{"compound": "N2NbTa", "space_group": "No. 156", "method": "rSCAN", "density of states within about 0.2 eV of the Fermi energy [states/eV per atom]": 0.242, "mean magnitude of the group velocity on the Fermi surface [10⁵ m/s]": 3.175}
{"compound": "Ge4S2SeTe", "space_group": "No. 6", "system": "ε_[100] = -2%, uniaxial", "method": "rev-vdW-DF2", "cell length a [Å]": 4.363, "unit-cell edge length b [Å]": 3.896, "cell parameter along the c axis [Å]": 11.06, "ρ [g/cm^3]": 4.957, "mean nearest-neighbour (NN) spacing [Å]": 2.506, "minimum distance from Se to its nearest neighbors [Å]": 2.608}
{"compound": "ZrCoBi", "space_group": "F-43m", "system": "+0.75% uniaxial strain along [110]", "method": "DFT (r2SCAN)", "atomic volume [Å³/atom]": 19.8}
{"compound": "AgBrHgI", "space_group": "No. 156", "system": "pressure: 3 GPa", "method": "PBE+D3(BJ)", "atomic volume [Å³/atom]": 26.6}
{"compound": "NbO6Sc2Sr", "space_group": "No. 155", "system": "pressure: 3 GPa", "method": "DFT-PBE", "DOS(EF) [states/eV per atom]": 0.650}
{"compound": "Li2FeCoO4", "space_group": "C2/m", "method": "PET-OMat-S (machine-learned potential)", "Hill shear modulus [GPa]": 62.95, "Young's modulus (Voigt–Reuss–Hill average) [GPa]": 159.8}
{"compound": "C3Pb2Si3Sn2", "space_group": "No. 160", "method": "DFT (LDA)", "atomic volume [Å³/atom]": 17.9}
{"compound": "GaO3Sc", "space_group": "No. 8", "system": "shear strain of +3.6% between the [001] and [010] directions", "method": "DFT-PBEsol", "strain energy [meV per atom]": 2.694, "shear component of the stress tensor [GPa]": 2.133}
{"compound": "LaRu3Si2", "space_group": "P6/mmm", "system": "-1.2% biaxial strain in the (0001) plane", "method": "DFT-PBEsol", "lattice strain Δd/d0 of the (0001) planes [%]": 1.203}
{"compound": "Ge4SSe3", "space_group": "No. 9", "method": "r²SCAN+rVV10", "directional harmonic mean hole mass ⟨1/mh*⟩⁻¹ [m₀]": 1.327, "energy relative to the Pm ordering [meV per atom]": -0.408}
{"compound": "CoFeNiPt", "space_group": "No. 47", "method": "SevenNet-l3i5 (machine-learned potential)", "formation energy from the elements [eV/atom]": -0.14}
{"compound": "Bi2CaMg2", "space_group": "No. 164", "observed": "hole mass = 0.46 m_e (single crystal, density-of-states mass from room-temperature Seebeck and Hall data)", "method": "r²SCAN+D3(BJ)", "directional harmonic mean hole mass ⟨1/mh*⟩⁻¹ [m₀]": 0.154}